CaZn2P2 in P-3m1, (11-20) surface, 8.0 Å film / hybrid DFT (HSE06) / ionization energy: 4.56 eV; vs experimental value: CaZn2P2 (P-3m1): ionisation energy = 5 eV (powder, photoelectron yield spectroscopy)
Mg5ZnO6 in C2/m, (100) surface plane, 12.7 Å thick film / DFT (PBEsol) / ionization energy: 5.06 eV